DFT results

We ran HSE06@PBE on Y3CF5 (space group P-62m) and found that its theoretical Eg^dir is 2.302 eV. When ordered AlAs0.5Sb0.5 (space group Cm) is calculated with HSE06@PBE, the theoretical Eg^dir is 1.250 eV. We ran hybrid DFT (HSE06) on MgZnSi2O6 (space group C2/c) and found that its theoretical Eg^dir is 6.182 eV. We ran HSE06@PBE on PbSnSTe (space group R3m) and found that its theoretical Eg^dir is 0.193 eV. When SnGeSi10 (space group Cm) (-1.2% biaxial strain in the (001) plane) is calculated with GFN1-xTB (tight binding), the theoretical Eg^dir is 0.192 eV. We ran RPBE on sodium hexafluoroantimonate (NaSbF6) (space group Fm-3m) (+0.8% uniaxial strain along [110]) and found that its theoretical Eg^dir is 4.890 eV. When mullite-type Bi2Al4O9 (+2% biaxial strain in the (001) plane) is calculated with DFT-PBEsol, the theoretical Eg^dir is 2.781 eV. When ordered W0.5Mo0.5Se2 (space group P-6m2) (+3% biaxial strain in the (0001) plane) is calculated with hybrid DFT (HSE06), the theoretical Eg^dir is 1.550 eV. Experimentally, unstrained W0.5Mo0.5Se2 (alloy, P63/mmc) has a smallest direct gap of 1.6 eV (80 K, reflectance). When HfZrTiSiO8 (space group I-4m2) (+2% biaxial strain in the (110) plane) is calculated with DFT (r2SCAN), the theoretical Eg^dir is 4.002 eV. We ran HSEsol on GePtS2Se2 (space group P2/m) (on the lattice of HfPtS2Se2) and found that its theoretical Eg^dir is 1.001 eV. We ran GW (G₀W₀@PBE) on lead titanate (PbTiO3) (space group R3m) and found that its theoretical Eg^dir is 4.190 eV. When SnWO5 (space group Amm2) is calculated with HSEsol, the theoretical Eg^dir is 1.641 eV.